Q: What does DFT-PBEsol give for β-CuPd?
A: The D(E) averaged from about 0.4 eV below to about 0.4 eV above EF is 0.653 states/eV per atom.

Task: estimate the DFT-PBEsol result for In₃Ni₂ (No. 164).
Answer: unit-cell edge length a 4.353 Å and unit-cell edge length c 5.282 Å
As measured, it has a = 4.387, c = 5.295 Å (diffraction).

Task: estimate the revPBE result for the (100) surface of PtCuAl4 (I422) (9.1 Å film) (remark: doubtful: it includes the strain energy of another functional's geometry).
Answer: γ_surf 1.44 J/m^2

Q: What does DFT-PBEsol give for a (010)-oriented surface of Al₃InN₄ (No. 8) (d_slab = 4.8 Å)?
A: The ionisation energy is 5.31 eV.

Q: What does SevenNet-l3i5 (machine-learned potential) give for a neutral Sb-on-Bi antisite in kyawthuite (BiO₄Sb) (36-atom supercell, elemental reference states)?
A: The defect formation energy is -0.06 eV.

Q: What does HSE06@PBE give for a two-dimensional crystal of S₃SeSn₂ (No. 12) (layer number N = 1)?
A: The calculated lowest direct band-gap energy E_dir is 1.950 eV.

Q: What does EAM (force field) give for fcc Cu?
A: The V/N is 11.8 Å^3/atom.
As measured, it has a volume of 11.50 Å³/atom (diffraction).

Q: What does DFT-PBE give for a (101̄0)-oriented surface of MgNiO₂ (No. 166) (d_slab = 3.5 Å)?
A: The highest spin moment of any atom is 1.490 Bohr magnetons.

Task: estimate the MACE-MPA-0 (machine-learned potential) result for Si substituting for As (site 1 of 2) in Ga2PAs (R3m) (1 in 8).
Answer: substitutional energy 0.99 eV

Q: What does DFT-PBE give for Pt substituting for Ru in Au₄Ru (No. 166) (biaxial ε∥ = +1.5% in (0001) ({111} in cubic indices), 14.3% Pt)?
A: The D(E) averaged from about 0.4 eV below to about 0.4 eV above EF is 0.643 states/eV per atom, the spin polarization around the Fermi energy is -7.37 %, the net spin magnetic moment per cell is 6.592 Bohr magnetons and the highest spin moment of any atom is 0.931 Bohr magnetons.

Task: estimate the DFT-PBEsol result for Al substituting for Ge in Ge₂N₄Si (No. 122) (site fraction 1/8).
Answer: unit-cell edge length a 6.740 Å, unit-cell edge length c 6.610 Å, mean dopant–neighbour distance over the 4 closest atoms 1.866 Å and ΔV/V (per-atom volumes) 0.227 %

Q: What does DFT-r2SCAN give for a neutral Al-on-Ga antisite in AlGaPSb (No. 8) (-1.5% biaxial epitaxial strain on (101̄0) (ordered-phase indexing), 36-atom simulation cell, elemental phases as reference)?
A: The defect formation energy is -0.11 eV.

Task: estimate the DFT-PBEsol result for Ti substituting for Mo (site 1 of 2) in delta-MoN (P63mc) (1 in 16) (remark: doubtful: it includes the strain energy of another functional's geometry).
Answer: substitutional energy -2.38 eV

Task: estimate the PBE+D3(BJ) result for the (110) surface of Li2ClBr (P4/mmm) (10.7 Å film).
Answer: electron affinity (EA) 1.40 eV

Q: What does DFT-HSE06 give for the (110) surface of rock-salt ZnO (Fm-3m) (6.0 Å film)?
A: The calculated VBM–CBM gap is 1.55 eV.
In experiments on bulk ZnO (adamantine, P63mc), the band gap is 3.3 eV (300 K).

Task: estimate the DFT (LDA) result for CdIr₂MgO₁₂Sr₆ (No. 155).
Answer: highest spin moment of any atom 0.338 Bohr magnetons and ΔH_mix relative to Sr₃CdIrO₆ (R3̄c) and Sr₃MgIrO₆ (R3̄c) 2.794 meV/atom

Q: What does rSCAN give for a neutral As interstitial in Sb2AsS2 (C2/m) (30-atom cell)?
A: The D(E) averaged from about 0.4 eV below to about 0.4 eV above EF is 0.123 states/eV per atom.

Q: What does DFT (LDA) give for MnO₄Si (No. 65)?
A: The highest spin moment of any atom is 2.440 Bohr magnetons.

Task: estimate the DFT-r2SCAN result for Ge₃N₈Si₂Sn (No. 6).
Answer: unit-cell edge length a 7.936 Å, b-axis length 3.076 Å, unit-cell edge length c 8.065 Å and β angle of the conventional unit cell 119.2 °

Q: What does DFT-PBE give for Si substituting for Ga in B2 GaNi (No. 221) (site fraction 1/16)?
A: The substitutional energy is -0.04 eV.

Task: estimate the PET-OMat-S (machine-learned potential) result for Ta substituting for Hf (site 2 of 2) in Hf3WSi8 (Amm2) (1 in 12) (remark: doubtful: the cells may differ in a second way, such as a distortion that only some of them made, so their differences needn't come from the stated change).
Answer: substitutional energy 0.67 eV

Task: estimate the DFT-PBEsol result for a neutral As-on-Al antisite in AlAsPSc (No. 31) (supercell of 32 atoms).
Answer: average displacement of first-nearest-neighbor atoms away from the defect site 0.049 Å and maximum host-atom displacement Δr_max 0.169 Å

Task: estimate the AM05 result for Bi substituting for Te (next to 1 Mo and 2 W) in MoSe₄Te₄W₃ (No. 25) (dopant: Bi, 25%) (remark: doubtful).
Answer: net spin magnetic moment per cell 0.099 Bohr magnetons and highest spin moment of any atom 0.038 Bohr magnetons

Task: estimate the DFT-r2SCAN result for a (112̄0)-oriented surface of AlCu (No. 187) (d_slab = 5.5 Å) (remark: doubtful).
Answer: WF 4.17 eV

Q: What does PBEsol+D3 give for a two-dimensional crystal of In₄SSeTe₂ (No. 8) (2 layers thick) (remark: doubtful)?
A: The ionisation energy is 5.08 eV.

Q: What does DFT-PBE give for PdTeSe (P3m1)?
A: The D(E) averaged from about 0.4 eV below to about 0.4 eV above EF is 0.437 states/eV per atom.

Task: estimate the DFT-PBE result for As₄Ga₃In₃P₂ (No. 21).
Answer: E_f -0.28 eV atom⁻¹

Task: estimate the DFT-PBEsol result for Mg3CdCu8 (P-4m2).
Answer: V/N 14.0 Å^3/atom

Task: estimate the DFT (LDA) result for a (101̄0)-oriented surface of InTe (No. 194) (d_slab = 3.7 Å).
Answer: WF 4.35 eV

Task: estimate the MS2 result for Hf3ZrN4 (Pm-3m).
Answer: V/N 11.5 Å^3/atom

Task: estimate the SevenNet-0 (machine-learned potential) result for GeNiPdSi (No. 11).
Answer: frequency of the lowest Γ-point optical mode (negative values denote imaginary frequencies) 67.32 cm^-1

Q: What does DFT-PBEsol give for a (010)-oriented surface of C54 Ge₂Ti (No. 70) (d_slab = 10.7 Å)?
A: The WF is 4.62 eV.